Calculated properties

NbH₂ (niobium hydride) in Fm-3m, #225 (fixed VH₂ cell) was studied in PBEsol, where its DOS near E_F (about ±0.2 eV) equals 0.233 states/eV per atom, its average v_F equals 7.087 10⁵ m/s, its orientationally averaged unscreened plasma frequency equals 7.373 eV and its direction-averaged resistivity scaling figure of merit (ρ_0λ) equals 6.802 10⁻¹⁶ Ω m². Nb₃TaN₄ (niobium tantalum nitride) in P-6m2, #187 was studied in LDA, where its DOS near E_F (about ±0.2 eV) equals 0.195 states/eV per atom. Within r2SCAN, hexagonal MgB₂ (-0.8% (11-20) biaxial strain) is found to have a DOS near E_F (about ±0.2 eV) of 0.218 states/eV per atom, an average v_F of 8.756 10⁵ m/s, an orientationally averaged unscreened plasma frequency of 7.180 eV, a direction-averaged resistivity scaling figure of merit (ρ_0λ) of 9.146 10⁻¹⁶ Ω m², an energy relative to the unstrained structure of 1.489 meV/atom and an average in-plane normal stress (+ tensile, − compressive) of -3.248 GPa. When unstrained MgB2 (P6/mmm) is measured, the plasma energy is 6.3 eV (in the basal plane, 295 K, ellipsometry and reflectivity). HfIr3 in Pm-3m (+1.2% biaxial strain in the (001) plane) was studied in r2SCAN, where its DOS near E_F (about ±0.2 eV) equals 0.649 states/eV per atom, its average v_F equals 5.125 10⁵ m/s, its orientationally averaged unscreened plasma frequency equals 5.901 eV, its free-carrier plasma energy in the ab plane equals 5.749 eV, its unscreened plasma frequency along c equals 6.194 eV and its direction-averaged resistivity scaling figure of merit (ρ_0λ) equals 8.383 10⁻¹⁶ Ω m².